* Ni4AgAuSn2 (P4/mmm), +0.75% biaxial strain in the (001) plane: DFT (PBE) N(E) within ~0.2 eV of E_F 0.559 states/eV per atom, energy difference ΔE with respect to the unstrained lattice 0.206 meV atom⁻¹, mean biaxial stress (tension positive) 0.266 GPa
* La2GaAlO6 (R-3): PBE+D3 (remark: doubtful) harmonic average of the effective mass of holes over crystal directions 1.661 mₑ
* ordered In₀.₅Ga₁.₅O₃ (#146), (0001) plane strained biaxially by -2.4%: DFT (PBEsol) mean atomic volume 10.1 Å³ per atom
* ordered ZnSn₀.₅Ge₀.₅O₃ (#146): DFT (PBE) harmonic average of the effective mass of holes over crystal directions 2.207 mₑ
* ordered Mg₀.₇₅Zn₀.₂₅O (#221), +1.6% (001) biaxial strain, out-of-plane dimension fixed: SCAN energy difference ΔE with respect to the unstrained lattice 5.672 meV atom⁻¹, mean biaxial stress (tension positive) 6.259 GPa
* GeSb2Te4, sheet, +1% biaxial strain in its plane: DFT (PBEsol) energy difference ΔE with respect to the unstrained lattice 1.578 meV atom⁻¹, mean normal membrane stress (tension positive) 1.142 N/m
* Pb₂ZrSnO₆ (#38), (100) plane strained biaxially by -0.75%: DFT (PBEsol) electron band mass 0.32 mₑ
* ZrTe₂ (#164): r2SCAN+rVV10 mean atomic volume 31.0 Å³ per atom
* Mn₂PCl (#160): DFT (PBEsol) magnetic moment per atom 0.00 μ_B/atom
* cubic perovskite PbTiO₃, initialized in Pm-3m symmetry: MACE-MPA-0 (machine-learned potential) elastic Debye temperature θ_D 476.1 K; vs measured: PbTiO3 (P4mm): Debye temperature 337 K (polycrystal, calorimetric, specific heat)
* W₂MoO₉ (#65), +1.6% (100) biaxial strain, out-of-plane dimension fixed: DFT (PBE) (remark: doubtful: the gap is so narrow that the bands may be inverted) harmonic average of the effective mass of holes over crystal directions 1.958 mₑ
* h-MgO: DFT-LDA mean atomic volume 10.9 Å³ per atom; vs measured: MgO (Fm-3m): volume 9.34 Å³/atom (296 K, diffraction)
* RbScTa₂O₆ (#121): DFT (PBE) mean atomic volume 12.6 Å³ per atom
* CuAg₇O₄ (#166): BLYP+D3(BJ) mean atomic volume 17.4 Å³ per atom
* Ta₂O₅ (#12), +2% (100) biaxial strain, out-of-plane dimension fixed: PET-OMat-S (machine-learned potential) energy difference ΔE with respect to the unstrained lattice 8.785 meV atom⁻¹, mean biaxial stress (tension positive) 3.587 GPa
* GeSi₂O₆ (#5), (100) plane strained biaxially by -2.25%: DFT (PBE) mean atomic volume 13.2 Å³ per atom
* KBiTi₂O₆ (#25): DFT (PBEsol) calculated E_g 2.60 eV; vs measured: K0.5Bi0.5TiO3 (alloy, P4mm): optical gap 3.01 eV (ceramic, direct, UV-visible)
* PtPd₂Ni₅Si₈ (#6), (100) plane strained biaxially by -4.5%: r2SCAN+rVV10 calculated E_g 0.00 eV
* Hf₂CN (#166): DFT (PBEsol) (remark: without LO-TO splitting) maximum zone-center phonon frequency (no LO-TO splitting) 661 cm^-1
* PbSiC₂ (#160), (0001) plane strained biaxially by -3%: DFT (PBE) calculated E_g 0.19 eV
* orthorhombic PtSi (Pnma), at 12 GPa: r2SCAN meta-GGA mean atomic volume 14.3 Å³ per atom; vs measured: PtSi (Pnma) at ambient pressure: volume 14.95 Å³/atom (diffraction)
* hexagonal H₂CdO₂: DFT-LDA compression modulus 65 GPa; vs measured: bulk modulus 37.6 GPa (powder, 300 K, X-ray diffraction in a diamond anvil cell)
* Y4PN3 (Pm-3m): optB88-vdW mean atomic volume 16.9 Å³ per atom
* HfSnCl₈ (#3): DFT (PBE) (remark: doubtful) electron band mass 3.00 mₑ
* Li₃Al₂ (#166), (112̄0) plane strained biaxially by +1.2%: r2SCAN+D3(BJ) N(E) within ~0.2 eV of E_F 0.184 states/eV per atom
* NdNi₂Ga (#62): DFT (PBE) ΔH_f -0.47 eV/atom
* Ta2NbAsO10 (Amm2): PBE0 calculated E_g 5.45 eV
* ordered In₀.₂₅Ga₀.₂₅Al₀.₅Sb (#1), ordered P1 structure with 50% unlike-atom pairs: r2SCAN meta-GGA total energy with respect to the Cm configuration with 46% unlike-atom pairs 0.757 meV atom⁻¹
* anatase (TiO₂): HSEsol calculated E_g (direct) 3.880 eV; vs measured: smallest direct gap 3.5 eV (anatase)
* pyrite-type FeTe₂: r2SCAN meta-GGA (remark: doubtful: the average over energy may be far from the value at the Fermi level itself, and can even change the other way) N(E) within ~0.4 eV of E_F 0.171 states/eV per atom
* Co₃Ni₃PdZn (#99), (110) plane strained biaxially by -1.5%: DFT-LDA magnetic moment per atom 0.85 μ_B/atom
* Mg₂MnB₆ (#12): MACE-MPA-0 (machine-learned potential) mean atomic volume 8.8 Å³ per atom